Computed values

Crystal, Space group, Case, Method, Remark, Result, experiment
tetragonal Cd2Mg5O7, #139, -1.5% equibiaxial strain in (001), PET-MAD-S 1.6 (machine-learned potential), -, energy relative to the unstrained structure 4.537 meV atom⁻¹; half-trace of the in-plane stress tensor (compression negative) -4.782 GPa, -
trigonal AlFeNAs, #156, -, DFT-PBE, not the ground state, V/N 16 A^3/atom, -
monoclinic Ni3RuGe2Si2, #6, -2% equibiaxial strain in (001), DFT-PBEsol, -, N(E) within ~0.2 eV of E_F 0.239 states/eV per atom; energy relative to the unstrained structure 9.927 meV atom⁻¹; half-trace of the in-plane stress tensor (compression negative) -6.198 GPa, -
monoclinic MnPS3 (manganese phosphorus trisulfide), #12, +0.8% equibiaxial strain in (001), DFT-HSE06, -, calculated minimum direct band gap 2.875 eV; largest atomic spin magnetic moment 4.452 μ_B, "unstrained MnPS3 (monoclinic layered, antiferromagnetic, C2/m): ordered moment 4.43 μB (for Mn, neutron powder diffraction); unstrained MnPS3 (monoclinic, C2/m): optical gap 3.0 eV"
h-tungsten(VI) oxide, #191, -, DFT-PBE, -, enthalpy of formation -2.1 eV/atom, "WO3 (yellow, P21/c): formation enthalpy -200.8 kcal/mol (298 K)"
rhombohedral FeBr3 (ferric bromide), #148, -, DFT-PBE, not the ground state, largest atomic spin magnetic moment 3.662 μ_B, "ordered moment 4.9 μB (single crystal, for Fe, 4.8 K, single-crystal neutron diffraction)"
thortveitite-type scandium disilicate, -, -1% equibiaxial strain in (001), PET-OMAD-S (machine-learned potential), -, energy relative to the unstrained structure 1.580 meV atom⁻¹; half-trace of the in-plane stress tensor (compression negative) -2.266 GPa, -
orthorhombic Ti2WHfO8, #21, +1% equibiaxial strain in (001), DFT-PBEsol, -, magnetic moment 0.1 μB per atom, -
SrAsNO2, P4/mmm, -, DFT-PBEsol, -, crystal density 6.040 g/cm3; nearest-neighbor distance averaged over all atoms 2.071 Å; a-axis length 3.921 Å; lattice constant c 3.729 Å; mean distance d_avg of the 6 nearest atoms from the As site 1.929 Å, -
monoclinic InSc2YN4, #12, -, PBE0, -, calculated E_gap 2.7 eV, -
hexagonal GaInS3, #194, -, DFT-PBE, doubtful: it includes the strain energy of another functional's geometry, enthalpy of formation -0.5 eV/atom, -
TiNbRu2, Fm-3m, at 10 GPa, SevenNet-0 (machine-learned potential), -, V/N 15 A^3/atom, -
monoclinic Mn2LiO3, #15, +1% equibiaxial strain in (100), MACE-MPA-0 (machine-learned potential), not the ground state, energy relative to the unstrained structure 1.256 meV atom⁻¹; half-trace of the in-plane stress tensor (compression negative) 1.946 GPa, -
W7Co, Cmmm, -, DFT-PBEsol, -, N(E) within ~0.2 eV of E_F 0.733 states/eV per atom; spin polarization near the Fermi level -20.31 %; largest atomic spin magnetic moment 1.298 μ_B, -
TiVI6, P-31m, -0.5% uniaxial strain along [0001], DFT-PBE, -, magnetic moment 0.3 μB per atom, -
InSbOF5, C2/m, +6.75% shear strain between [001] and [010], PW91, -, electron effective mass 0.38 mₑ, -
orthorhombic ordered W0.5Mo1.5N, #44, -, DFT-r2SCAN, -, N(E) within ~0.4 eV of E_F 0.553 states/eV per atom; energy difference ΔE with respect to the Pmm2 ordered configuration -3.327 meV atom⁻¹, -
cubic Ca3CTe, #221, -, DFT-PBEsol, -, a-axis length 4.959 Å; crystal density 3.538 g/cm3; nearest-neighbor distance averaged over all atoms 2.685 Å, -
orthorhombic Ni2ZnO4, #74, -, DFT-r2SCAN, -, N(E) within ~0.4 eV of E_F 0.417 states/eV per atom; spin polarization near the Fermi level -0.62 %; largest atomic spin magnetic moment 1.259 μ_B, -
orthorhombic HfAl2SrO6, #44, -, DFT-r2SCAN, -, electron effective mass 1.15 mₑ, -
HfZrMo4, F-43m, -, r²SCAN+D3(BJ)-ATM+SOC, -, V/N 18 A^3/atom, -
trigonal Sc4In2N3Sb3, #156, at the lattice parameters of In2Al4N3Sb3, r²SCAN+rVV10, -, nearest-neighbor distance averaged over all atoms 2.295 Å; first-shell ⟨d⟩ at the Sc site 2.615 Å, -
orthorhombic Ga2MgAs2, #65, -, DFT-PBEsol, doubtful, N(E) within ~0.2 eV of E_F 0.367 states/eV per atom, -
SnTiS4, -, freestanding sheet, DFT-PBE, -, E_vac − E_CBM 6.3 eV, -